Formula, Symmetry, Case, Functional, Volume [Å³ per atom], experiment
rhombohedral B2Al2P3Sb, "R3m, no. 160", -, DFT-PBEsol, 16.6, -
chalcopyrite MgSiAs2, -, -, DFT-r2SCAN, 23.4, -
monoclinic BaSe2, "C2/c, no. 15", -, AM05, 32.5, volume 33.10 Å³/atom (diffraction)
tetragonal TiGeO4, "I-4m2, no. 119", (110)-plane biaxial strain: -1.2%, DFT-r2SCAN, 10.8, -
monoclinic Y3SbAsSe, "C2, no. 5", -, DFT (LDA), 24.6, -
2H-CuGaO2, -, -, DFT-PBEsol, 10.9, CuGaO2 (R-3m): volume 11.32 Å³/atom (diffraction)
trigonal GaAl3N4, "P3m1, no. 156", under uniaxial strain of -0.75% in the [0001] direction, DFT-PBEsol, 10.7, -
tetragonal Sc2PtPd, "P4/mmm, no. 123", -, optB88-vdW, 18.0, -
NiAs-type MgSe, P63/mmc, -, PET-OMat-S (machine-learned potential), 21.0, -
monoclinic ScMo5, "C2/m, no. 12", (001)-plane biaxial strain: +1.5%, WC, 16.3, -
BaPdTe, I41md, -, PET-OMAD-S (machine-learned potential), 28.7, -
AuIrS2, R-3m, -2% uniaxial strain along [0001], DFT-PBEsol, 18.8, -